DFT results

formula	symmetry	system	functional	result	experimental value
SrPdF6	No. 225	-	EV93	average electronic part of the relative permittivity 2.223; isotropically averaged refractive index n(λ → ∞) 1.491; optical birefringence (extraordinary minus ordinary) 0.000	-
zinc telluride	No. 216	+2.4% [110] uniaxial strain, lateral dimensions fixed	RS-DDH	calculated Eg (direct) 1.842 eV	unstrained ZnTe (F-43m): band gap 2.26 eV